hausmannite (manganese(II,III) oxide) / r²SCAN+U / isotropic shear modulus: 49.7 GPa / isotropic Young's modulus: 134 GPa / isotropic Poisson's ratio: 0.343 / elastic constant C11: 270 GPa / elastic constant C12: 84.1 GPa / elastic constant C13: 106 GPa
cubic zirconium tungstate (space group P2_13) / optB88-vdW / isotropic shear modulus: 29.7 GPa / isotropic Young's modulus: 80.7 GPa / isotropic Poisson's ratio: 0.356 / elastic constant C11: 145 GPa / elastic constant C12: 67.9 GPa / elastic constant C13: 67.9 GPa [lab value: C11 = 128.4 GPa (alpha, cubic, 300 K, resonant ultrasound), C12 = 75.5 GPa (0 K, resonant ultrasound)]
bcc chromium / DFT-PBE / isotropic shear modulus: 127 GPa / isotropic Young's modulus: 311 GPa / isotropic Poisson's ratio: 0.222 / elastic constant C11: 437 GPa / elastic constant C12: 60.8 GPa / elastic constant C13: 60.8 GPa [lab value: shear modulus = 115.4 GPa, Young's modulus = 290 GPa (bcc), Poisson's ratio = 0.21 (isotropic), C11 = 339.8 GPa (bcc, 298 K), C12 = 67.8 GPa (single crystal, 293 K)]
Na2Mg(CO3)2 (space group R-3) / optB86b-vdW / isotropic shear modulus: 39.2 GPa / isotropic Young's modulus: 99.8 GPa / isotropic Poisson's ratio: 0.273 / elastic constant C11: 178 GPa / elastic constant C12: 47.3 GPa / elastic constant C13: 33.3 GPa
NbRh3 (space group Pm-3m) / BEEF-vdW / isotropic shear modulus: 142 GPa / isotropic Young's modulus: 354 GPa / isotropic Poisson's ratio: 0.252 / elastic constant C11: 377 GPa / elastic constant C12: 169 GPa / elastic constant C13: 169 GPa
zincblende aluminum phosphide (space group F-43m) / PBE+D3 / isotropic shear modulus: 47.1 GPa / isotropic Young's modulus: 120 GPa / isotropic Poisson's ratio: 0.274 / elastic constant C11: 130 GPa / elastic constant C12: 67.6 GPa / elastic constant C13: 67.6 GPa
CrOCl (space group Pmmn) / rVV10 / isotropic shear modulus: 32.2 GPa / isotropic Young's modulus: 79.1 GPa / isotropic Poisson's ratio: 0.230 / elastic constant C11: 151 GPa / elastic constant C12: 31.1 GPa / elastic constant C13: 19.4 GPa
ω-tungsten diboride / BEEF-vdW / isotropic shear modulus: 224 GPa / isotropic Young's modulus: 545 GPa / isotropic Poisson's ratio: 0.218 / elastic constant C11: 596 GPa / elastic constant C12: 146 GPa / elastic constant C13: 188 GPa
chalcopyrite CuGaS2 (space group I-42d) / rev-vdW-DF2 / isotropic shear modulus: 35.2 GPa / isotropic Young's modulus: 91.9 GPa / isotropic Poisson's ratio: 0.307 / elastic constant C11: 108 GPa / elastic constant C12: 64.2 GPa / elastic constant C13: 65.3 GPa
PdCrO2 delafossite / PBE+D3 / isotropic shear modulus: 64.1 GPa / isotropic Young's modulus: 172 GPa / isotropic Poisson's ratio: 0.338 / elastic constant C11: 221 GPa / elastic constant C12: 99.2 GPa / elastic constant C13: 144 GPa
Ba2YCu4O8 (space group Cmmm) / r²SCANh / isotropic shear modulus: 48.1 GPa / isotropic Young's modulus: 127 GPa / isotropic Poisson's ratio: 0.321 / elastic constant C11: 295 GPa / elastic constant C12: 74.0 GPa / elastic constant C13: 112 GPa
δ3-molybdenum mononitride / AM05 / isotropic shear modulus: 236 GPa / isotropic Young's modulus: 584 GPa / isotropic Poisson's ratio: 0.237 / elastic constant C11: 590 GPa / elastic constant C12: 205 GPa / elastic constant C13: 246 GPa [lab value: shear modulus = 190 GPa (ultrasonic sound velocities)]
rhenium tetraboride (space group P6_3/mmc) / HSE06+D3 / isotropic shear modulus: 270 GPa / isotropic Young's modulus: 645 GPa / isotropic Poisson's ratio: 0.194 / elastic constant C11: 661 GPa / elastic constant C12: 144 GPa / elastic constant C13: 122 GPa
orthorhombic cesium lead bromide (space group Pnma) / RPBE / isotropic shear modulus: 6.30 GPa / isotropic Young's modulus: 16.5 GPa / isotropic Poisson's ratio: 0.308 / elastic constant C11: 22.3 GPa / elastic constant C12: 8.3 GPa / elastic constant C13: 12.8 GPa [lab value: Young's modulus = 15.8 GPa]
Ce1 Sn3 (space group Pm-3m) / rVV10 / isotropic shear modulus: 28.3 GPa / isotropic Young's modulus: 72.4 GPa / isotropic Poisson's ratio: 0.281 / elastic constant C11: 79.3 GPa / elastic constant C12: 42.9 GPa / elastic constant C13: 42.9 GPa [lab value: Young's modulus = 69 GPa (nanoindentation), C11 = 81 GPa]
cubic perovskite thallium manganese chloride / r²SCAN+rVV10 / isotropic shear modulus: 20.8 GPa / isotropic Young's modulus: 53.6 GPa / isotropic Poisson's ratio: 0.288 / elastic constant C11: 74.1 GPa / elastic constant C12: 26.2 GPa / elastic constant C13: 26.2 GPa